{"formula": "hexagonal GdCl3", "xc": "PBE", "cell volume per atom [A^3/atom]": 25.1, "experiment": "volume 24.09 Å³/atom (diffraction)"}
{"formula": "ZrGeO4 (010) surface", "sg": "Cmmm", "case": "10.0 Å thick film", "xc": "r2SCAN", "specific surface energy [J m⁻²]": 1.39}